Crystal  Space group  Case  measured  Method  Remark  Result
InGaAl2P4  I-42m  (100) surface, 11.1 Å film  -  DFT-HSE06  -  calculated smallest direct gap 2.004 eV
(001) CdF₆Hf surface  Fm-3m  slab thickness = 8.4 Å  -  DFT-HSE06  -  calculated smallest direct gap 7.532 eV
(100) AuPSr surface  Immm  slab thickness = 4.3 Å  -  DFT-HSE06  -  calculated smallest direct gap 1.263 eV
(110) PbS₂SeSn₂ surface  Cmc2₁  slab thickness = 17.0 Å  -  DFT-HSE06  doubtful: the cells may differ in a second way, such as a distortion that only some of them made, so their differences needn't come from the stated change  calculated smallest direct gap 1.683 eV
BiNaSr  -  thin film exposing the (10-10) face, about 7 Å thick, orientation given in the ordered crystal's axes, with barium in place of the outermost strontium  -  DFT-HSE06  -  calculated smallest direct gap 0.692 eV
o-silicon diphosphide  Pnma  freestanding sheet, number of layers: 2  bulk SiP2 (orthorhombic layered, Pnma): smallest direct gap 2.26 eV (polarisation-resolved reflectance contrast)  HSE06+D3(BJ)  -  calculated smallest direct gap 2.050 eV; hole mass (harmonic mean over directions) 2.886 m_e
N2S3Cl2  P21  sheet, 2 layers  -  HSE06+D3  -  calculated smallest direct gap 2.766 eV; hole mass (harmonic mean over directions) 1.761 m_e
(100) AlAsGaN surface  Pmn2₁  slab thickness = 8.7 Å  -  r2SCAN+D4  -  calculated smallest direct gap 1.773 eV
AlIn₂NP₂  Imm2  -  -  DFT-HSE06  -  calculated smallest direct gap 0.720 eV
PbSbO2I  P21/m  (110) surface, 11.0 Å film  bulk PbSbO2I (alloy, I4/mmm): band gap 2.48 eV (UV/Vis diffuse reflectance)  PBEsol+D3(BJ)  -  calculated smallest direct gap 2.350 eV
B₂C₈HgN₈  P-3m1  freestanding sheet, number of layers: 2  -  rVV10  -  calculated smallest direct gap 4.241 eV
RbNbS3  Cmc21  (010) surface, 18.2 Å film  -  HSEsol  -  calculated smallest direct gap 0.365 eV
Bi2PoSe2  R3m  sheet, 1 layer  -  rVV10  -  calculated smallest direct gap 0.705 eV
AsFrSn  P6₃mc  -  -  DFT-HSE06  -  calculated smallest direct gap 0.618 eV; hole mass (harmonic mean over directions) 0.219 m_e
KAlS2  C2/c  (001) surface, 5.1 Å film  -  DFT-HSE06  doubtful: the cells may differ in a second way, such as a distortion that only some of them made, so their differences needn't come from the stated change  calculated smallest direct gap 3.827 eV
Cs2MgSnTe4  I-42m  (100) surface, 4.5 Å film  -  PBEsol+D3(BJ)  -  calculated smallest direct gap 1.567 eV
BrTeY  Pmmn  -  -  HSE03  -  calculated smallest direct gap 1.996 eV
(101) AuLaO surface  P4/nmm  slab thickness = 14.1 Å  -  DFT-HSE06  -  calculated smallest direct gap 0.933 eV
Rb2CdF2Cl2  I4/mmm  (100) surface, 6.9 Å film  -  DFT-HSE06  -  calculated smallest direct gap 4.924 eV
Bi₅S₂SbTe₇  Cm  freestanding sheet, number of layers: 2  -  HISS  -  calculated smallest direct gap 1.296 eV; hole mass (harmonic mean over directions) 1.961 m_e
(100) AgAlMg₂Se₄ surface  I-42m  slab thickness = 14.9 Å  -  DFT-HSE06  -  calculated smallest direct gap 2.171 eV
HgSeSn  P3m1  -  -  DFT-HSE06  -  calculated smallest direct gap 1.085 eV
(001) BiIrTe surface  P2₁3  slab thickness = 13.0 Å  -  TASK  -  calculated smallest direct gap 0.487 eV
(11-20) Ag₂CaS₂ surface  P-3m1  slab thickness = 4.1 Å  -  DFT-HSE06  -  calculated smallest direct gap 2.172 eV
baddeleyite-type titanium dioxide  -  -  TiO2 (anatase, I41/amd): smallest direct gap 3.98 eV (experiment quoted from earlier work)  DFT-HSE06  -  calculated smallest direct gap 3.790 eV
InGaAlP3  Cc  (010) surface, 17.8 Å film  -  v2-sregTM  -  calculated smallest direct gap 1.796 eV
(11-20) ordered Mg₀.₅Zn₀.₅S surface  P3m1  slab thickness = 5.8 Å  -  DFT-HSE06  -  calculated smallest direct gap 4.097 eV
(010) HfO₈SiSn₂ surface  Immm  slab thickness = 9.8 Å  -  DFT-HSE06  -  calculated smallest direct gap 2.689 eV
carbon  Fd-3m  -  smallest direct gap 7.12 eV (diamond, single crystal, 133 K, reflectance)  SCAN  -  calculated smallest direct gap 6.183 eV
RbTlI2  R3m  (11-20) surface, 9.8 Å film  -  HISS  -  calculated smallest direct gap 4.005 eV
CdSnS2  P63mc  -  -  mBEEF  -  calculated smallest direct gap 1.852 eV
magnesium telluride  -  thin film exposing the (010) face, approximately 14 Å thick, with Se on the outermost Te sites  -  rMGGAC  -  calculated smallest direct gap 3.346 eV